Simulation summary

Compound & Symmetry & Case & measured & Functional & Remark & Result \\
\hline
4H-SrMnO3 & P63/mmc & - & - & MACE-MPA-0 (machine-learned potential) & not the ground state & energy relative to the C2221 structure 7.76 meV/atom \\
InGa3Al2N6 & Cm & (001) plane strained biaxially by -1% & - & r2SCAN & - & electron effective mass 0.22 electron masses \\
As2Se3 & C2/m & +2% uniaxial strain along [001] & - & CHGNet 0.3.0+D3(BJ) (machine-learned potential) & doubtful: it relaxed to a cell whose proportions differ from the given one's by over 8% & energy relative to the unstrained cell 0.250 meV/atom; uniaxial stress, positive in tension 0.148 GPa \\
MgSn3O4 & P4mm & - & - & rVV10 & - & lowest optical phonon at the zone centre (negative if imaginary) 32.74 cm⁻¹ \\
NbSSe & P-6m2 & uniaxial strain ∥ [1-100]: +1% & - & PBE+D3(BJ) & - & energy relative to the unstrained cell 0.738 meV/atom; uniaxial stress, positive in tension 1.430 GPa \\
ordered Si0.5Ge0.5 & P63/mmc & - & - & PBE & doubtful: it includes the strain energy of another functional's geometry & energy relative to the Pm structure 324.5 meV/atom \\
AlB5P6 & Cm & - & - & PET-OMAD-S (machine-learned potential) & - & formation energy -0.31 eV per atom \\
ZrWO5 & Pmn21 & - & - & LDA & - & formation energy -2.94 eV per atom \\
HgZnSeTe & R3m & uniaxial strain ∥ [11-20]: +2% & - & Stillinger-Weber (force field) & - & energy relative to the unstrained cell 1.888 meV/atom; uniaxial stress, positive in tension 1.106 GPa \\
beta-NbNO & - & - & - & PBEsol & doubtful & hole mass (harmonic mean over directions) 1.194 m_e \\
fluorite-type CoSi2 & Fm-3m & uniaxial strain ∥ [111]: -0.5% & unstrained CoSi2 (Fm-3m): volume 12.87 Å³/atom (diffraction) & PBEsol & - & volume 12.5 Å³ per atom \\
WVC2 & Pmm2 & - & - & vdW-DF-C09 & - & density of states within about 0.2 eV of the Fermi level 0.723 states/eV per atom; mean Fermi velocity 3.036 10⁵ m/s \\
Cd3MgSe3Te & P3m1 & +1.5% uniaxial strain along [11-20] & - & GLLB-SC & - & hole mass (harmonic mean over directions) 0.460 m_e \\
Heusler Ni2MnSn & Fm-3m & - & saturation moment per atom 1.002 μB (low-temperature magnetization) & PBEsol & - & magnetic moment 1.01 μB per atom \\
Ru7Rh3 & P-6m2 & - & - & LDA & - & volume 13.1 Å³ per atom \\
Ge3Si5 & Cmm2 & - & - & GFN1-xTB (tight binding) & - & volume 22.8 Å³ per atom \\